Q: What does r²SCAN+SOC give for W<sub>2</sub>NbCN<sub>2</sub> (Imm2)?
A: The formation enthalpy is -0.46 eV/atom.

Q: What does PBEsol give for Ag<sub>2</sub>PtF<sub>6</sub> (R-3) (remark: doubtful: two programs disagree under PBEsol)?
A: The shear sound speed (polycrystalline) is 0.932 km s⁻¹ and the elastic-constant Debye temperature T<sub>D</sub> is 128.6 K.

Task: estimate the PBEsol result for Sr<sub>3</sub>MgO (Pm-3m).
Answer: formation enthalpy -1.10 eV/atom

Q: What does DD-PBE0 give for BaB<sub>2</sub>HfO<sub>6</sub> (R-3c)?
A: The computed VBM–CBM gap is 8.02 eV.

Task: estimate the PBEsol result for Sc<sub>2</sub>ZrGaC (P4/mmm) (constrained to the Sc<sub>2</sub>TiGaC lattice) (remark: without LO-TO splitting).
Answer: highest optical phonon frequency at Γ 798 cm-1

Task: estimate the PET-MAD-S 1.6 (machine-learned potential) result for Mg<sub>2</sub>Cd<sub>3</sub>SeTe<sub>4</sub> (R3m) ((10-10) biaxial strain, ε = +2.4%) (remark: without LO-TO splitting).
Answer: highest optical phonon frequency at Γ 295 cm-1

Task: estimate the HSE06 result for Sr<sub>2</sub>Y<sub>3</sub>ScO<sub>8</sub> (Pmn2<sub>1</sub>).
Answer: effective mass of electrons 0.77 m_e

Task: estimate the GFN1-xTB (tight binding) result for Si2CGe (Fmm2) (remark: without LO-TO splitting).
Answer: highest optical phonon frequency at Γ 601 cm-1

Q: What does sX-LDA give for HfSeTe (P3m1) (P = 6 GPa)?
A: The volume is 22.9 A^3/atom.

Q: What does SevenNet-l3i5 (machine-learned potential) give for Hf<sub>2</sub>VRu (P4/mmm) (remark: not the ground state)?
A: The formation enthalpy is -0.46 eV/atom.

Task: estimate the r2SCAN result for Lu<sub>3</sub>ScSe<sub>3</sub>O<sub>4</sub> (Amm2).
Answer: wavenumber of the lowest-lying optical phonon at the Brillouin zone centre (negative if imaginary) 44.14 cm-1

Q: What does HSE06 give for WCo<sub>4</sub>Al<sub>3</sub> (I4/mmm) (constrained to the WRu<sub>4</sub>Al<sub>3</sub> lattice)?
A: The computed VBM–CBM gap is 0.00 eV.

Q: What does HSE06 give for MgZnO<sub>2</sub> (P4/nmm) (P = 2 GPa)?
A: The computed VBM–CBM gap is 3.79 eV.
In the lab, MgZnO2 (alloy, P63mc) shows a band gap of 4.5 eV (film).

Q: What does SCAN give for Nb<sub>2</sub>GaC (R3m)?
A: The DOS within ~0.2 eV of E<sub>F</sub> is 0.378 states/eV per atom and the average v<sub>F</sub> is 5.033 10⁵ m/s.

Task: estimate the r2SCAN result for CuAlSTe (I212121).
Answer: formation enthalpy -0.64 eV/atom

Q: What does PBEsol give for B3 ZnO?
A: The computed VBM–CBM gap is 0.62 eV.
As measured, ZnO (F-43m) has a band gap of 3.27 eV (zinc blende).

Q: What does r2SCAN give for Cu<sub>2</sub>Si (R-3m)?
A: The calculated density is 6.679 g/cm³, the ⟨d<sub>NN</sub>⟩ is 2.377 Å, the a-axis length is 3.951 Å, the cell length c is 17.12 Å and the avg. 1NN shell distance (Cu site) is 2.629 Å.

Task: estimate the SevenNet-l3i5 (machine-learned potential) result for Ta<sub>4</sub>BN (I-4m2).
Answer: C44 61.41 GPa, Poisson's ratio (Voigt–Reuss–Hill average) 0.350, polycrystalline longitudinal sound velocity 4.695 km s⁻¹, shear sound speed (polycrystalline) 2.258 km s⁻¹ and elastic-constant Debye temperature T<sub>D</sub> 312.5 K

Q: What does Stillinger-Weber (force field) give for Cd<sub>3</sub>Zn<sub>3</sub>SeTe<sub>5</sub> (P3m1) (ε_[0001] = +2%, uniaxial)?
A: The volume is 30.3 A^3/atom.

Q: What does r²SCAN+rVV10 give for D019 WCo<sub>3</sub> (ε_[0001] = -2%, uniaxial)?
A: The DOS within ~0.2 eV of E<sub>F</sub> is 0.609 states/eV per atom, the spin polarisation near the Fermi level is 10.69 %, the highest spin moment of any atom is 0.550 Bohr magnetons, the strain energy E<sub>s</sub> is 5.077 meV atom⁻¹ and the longitudinal stress in uniaxial tension (+) or compression (−) is -7.565 GPa.

Task: estimate the PBEsol result for Cs<sub>2</sub>PbZnF<sub>6</sub> (Fm-3m).
Answer: formation enthalpy -2.52 eV/atom

Q: What does r2SCAN give for LiLaSTe (P3m1) (remark: without LO-TO splitting)?
A: The highest optical phonon frequency at Γ is 360 cm-1.

Task: estimate the PBEsol result for La<sub>3</sub>YO<sub>8</sub> (Cm).
Answer: formation enthalpy -2.93 eV/atom

Task: estimate the r2SCAN result for CaMg<sub>2</sub>Se<sub>2</sub>S (Imm2).
Answer: effective mass of electrons 0.48 m_e

Task: estimate the HSE06 result for HfZrSiP (R3m) (constrained to the HfZrAsP lattice).
Answer: computed VBM–CBM gap 0.00 eV

Task: estimate the MS-B86bl result for V<sub>2</sub>CGe MAX phase.
Answer: volume 11.7 A^3/atom

Q: What does PBEsol give for Cd3Mn2SeTe4 (I-4m2) (on the lattice of Cd3Zn2SeTe4)?
A: The net magnetization is 1.00 μB per atom.

Task: estimate the PBEsol result for La<sub>2</sub>YGa (P4/mmm).
Answer: formation enthalpy -0.27 eV/atom

Task: estimate the r2SCAN result for TiSnTe<sub>4</sub> (I-4).
Answer: a-axis length 6.273 Å, cell length c 11.51 Å, calculated density 4.963 g/cm³ and ⟨d<sub>NN</sub>⟩ 2.648 Å

Task: estimate the PBEsol result for Ag<sub>2</sub>Zn<sub>2</sub>TeO<sub>6</sub> (C2/m).
Answer: a-axis length 5.341 Å, unit-cell parameter b 9.189 Å, cell length c 6.307 Å, calculated density 6.186 g/cm³, ⟨d<sub>NN</sub>⟩ 1.996 Å and conventional-cell β 98.57 °

Task: estimate the HSE06 result for La<sub>2</sub>PdCu (P4/mmm).
Answer: formation enthalpy -0.51 eV/atom

Task: estimate the B1WC result for LuSbO<sub>4</sub> (P2<sub>1</sub>/c).
Answer: computed VBM–CBM gap 3.59 eV